CuGaI₄ [P2/m] by PBE+D3(BJ) → cell volume per atom 30.4 Å^3/atom; vs measured: CuGaI4 (I-4): volume = 35.91 Å³/atom (diffraction)
hexagonal ZnS, uniaxial strain ε = -1% along [112̄0] by GGA-PBEsol → strain averaged over the two transverse directions 0.293 %
RbMnSe₂O₆ [P6₃mc] by PBE+U → magnetization M 0.40 μB/atom
Ag4PdNiSn2 [P-4m2] by GGA-PBEsol → a-axis length 4.269 angstrom, lattice constant c 7.359 angstrom, mass density 10.32 g/cm^3, mean nearest-neighbour distance 2.748 angstrom, min. Ag–1NN distance 2.772 angstrom, d_max from Ag to its first coordination shell 3.022 angstrom
PdTa₂S₄Se₂, free-standing 2D crystal by GGA-PBE → work function φ 5.49 eV
PbTiO₃ [Pm3̄m], at 8 gigapascals by GGA-PBEsol → cell volume per atom 11.6 Å^3/atom; vs measured: PbTiO3 (P4mm) at ambient pressure: volume = 12.66 Å³/atom (90 K, diffraction)
simple cubic Sn by GGA-PBEsol → cell volume per atom 28.4 Å^3/atom; vs measured: Sn (I41/amd): volume = 27.06 Å³/atom (298 K, diffraction)
EuGa₄ [I4/mmm], +1.5% biaxial strain parallel to (001) by GGA-PBE → maximum site-projected spin moment 6.565 Bohr magnetons, ΔE vs. the undeformed cell 2.129 meV/atom, mean biaxial stress (tension positive) 1.096 GPa